Calculated properties

monoclinic Sr2ThS3 (strontium thorium sulfide) (space group C2/m) was studied in r²SCAN, where its energy of formation equals -2.20 eV/atom.

Within r²SCAN, orthorhombic Ag-Hg compound AgHg (space group Pnma) is found to have an energy of formation of 0.05 eV/atom.

HfTiBr4 (space group Pmmn) was studied in r2SCAN+D4, where its energy of formation equals -1.31 eV/atom.

hexagonal Y-Au-Al compound YAu2Al (space group P63/mmc) was studied in PBE, where its energy of formation equals -0.78 eV/atom.

Within r2SCAN+rVV10, K2ZnSn (space group Cmcm) is found to have an energy of formation of -0.24 eV/atom.

Within r2SCAN+rVV10, tetragonal Na-Ag-Pb compound NaAgPb5 (space group P4/mmm) is found to have an energy of formation of -0.04 eV/atom.

Within r2SCAN+U+rVV10, InCr3O6 (space group R3) is found to have an energy of formation of -2.23 eV/atom.

Within r2SCAN+rVV10, hexagonal Th-Al compound ThAl2 (space group P6/mmm) is found to have an energy of formation of -0.49 eV/atom. Experimentally, ThAl2 (P6/mmm) has a formation enthalpy of -140 kJ/mol, or -0.485 eV/atom (298 K, direct synthesis calorimetry).

orthorhombic CoO2H (space group Pnnm) was studied in r2SCAN+U, where its energy of formation equals -1.17 eV/atom.

Within r2SCAN+rVV10, orthorhombic Th2Se4SCl (space group Pmm2) is found to have an energy of formation of -1.71 eV/atom.

Within r²SCAN, tetragonal BaIn2Te4 (barium indium telluride) (space group I422) is found to have an energy of formation of -0.97 eV/atom.

Within r²SCAN, BaH2TeO2F4 (space group Pmn21) is found to have an energy of formation of -2.27 eV/atom.

Within r²SCAN, rhombohedral Tc-Rh compound TcRh3 (space group R-3m) is found to have an energy of formation of -0.08 eV/atom.

Within r²SCAN, monoclinic BeP2O4F4 (space group C2/c) is found to have an energy of formation of -2.75 eV/atom.

LiAl(CN2)2 (space group Pbcn) was studied in r²SCAN, where its energy of formation equals -0.66 eV/atom.

hexagonal Sc2CBr (space group P63/mmc) was studied in r²SCAN, where its energy of formation equals -1.19 eV/atom.

monoclinic Ag3RbTeSe (space group C2/m) was studied in r2SCAN+rVV10, where its energy of formation equals -0.46 eV/atom.

Within r2SCAN+rVV10, hexagonal Nd-Pt-Be compound NdPt3Be2 (space group P6/mmm) is found to have an energy of formation of -1.01 eV/atom.

Within r²SCAN, monoclinic SnZn2GeN4 (space group Pc) is found to have an energy of formation of -0.21 eV/atom.

hexagonal RbSrCO3F (space group P-6m2) was studied in r²SCAN, where its energy of formation equals -2.60 eV/atom.

Within r²SCAN, tetragonal Ir6GeP2 (space group I4/mmm) is found to have an energy of formation of -0.34 eV/atom.

Cs4Br3Cl9 (space group Pm) was studied in r2SCAN+rVV10, where its energy of formation equals -1.33 eV/atom.

Within r2SCAN+rVV10, rhombohedral CsBiS2O8 (space group R-3) is found to have an energy of formation of -1.71 eV/atom.

Within r²SCAN, hexagonal Ti3ZnB4 (titanium zinc boride) (space group P-6m2) is found to have an energy of formation of -0.84 eV/atom.